DFT results

| crystal | space group | system | method | remark | result | measured |
|---|---|---|---|---|---|---|
| bcc Ba | - | - | r2SCAN, at 300 K with vibrations | - | V/N 66.2 Å³ per atom | volume = 62.50 Å³/atom (5 K, diffraction) |
| rock-salt NbC | Fm-3m | - | PBE+D3 | - | longitudinal sound speed 8.77 km s⁻¹; shear sound velocity 5.25 km s⁻¹; Debye temperature 772 K | Debye temperature = 637 K (NaCl type, 298 K, diffraction, X-ray Debye-Waller factors) |
| perovskite CoF₃K | - | - | DFT (PBE) | of the electrons alone, at long wavelengths | refractive index 1.74; Δn 0.000 | refractive index = 1.475 (at 589 nm) |
| cubic Laves phase Al₂La | - | - | optB88-vdW | - | formation energy from the elements -0.52 eV per atom | formation enthalpy = -36 kcal/mol (298 K) |
| Br₂Zn | I4₁/acd | - | revPBE | it relaxed far from the starting structure | a 13.780 Å; c-axis length 21.687 Å | a = 11.389, c = 21.773 Å (diffraction) |
| cattierite (CoS₂) | - | - | DFT (r2SCAN) | - | a 5.528 Å | a = 5.53 Å (cP12) |
| rutile F₂Mg | - | - | LAK | - | elastic modulus C33 214 GPa; elastic modulus C44 59.5 GPa; elastic modulus C66 107 GPa | C33 = 199 GPa (tetragonal, single crystal, 298 K), C44 = 56.5 GPa (single crystal), C66 = 97.8 GPa (single crystal, 298 K, ultrasonic pulse) |
| Magnéli phase O₇V₄ | - | - | DFT (PBEsol) | - | net magnetization 0.55 Bohr magnetons per atom | - |
| La₂MgO₆Ti | P2₁/c | at the r²SCAN equilibrium geometry | TASK | - | computed direct gap E_g^dir 4.12 eV | - |
| BiS₂Tl | R-3m | - | optB88-vdW | - | formation energy from the elements -0.50 eV per atom | - |
| RhSn₂ | I4/mcm | - | HSE06+D3 | - | formation energy from the elements -0.66 eV per atom | - |
| filled skutterudite CeRu₄Sb₁₂ | - | - | optB86b-vdW | - | net magnetization 0.00 Bohr magnetons per atom | - |
| BaFeF4 | Cmc21 | - | revPBE | - | spin magnetic moment of Fe 3.31 Bohr magnetons | ordered moment = 4.2 μB (for Fe) |
| jacobsite (Fe₂MnO₄) | - | - | PBE+U | - | a 8.642 Å | a = 8.51 Å |
| AlGdO₃ perovskite | Pnma | - | optB86b-vdW | - | formation energy from the elements -3.51 eV per atom | formation enthalpy = -1785 kJ/mol, or -3.7001 eV/atom (perovskite, 298 K) |
| cubic AsB | F-43m | - | PBE0 | - | static k value 8.9 | - |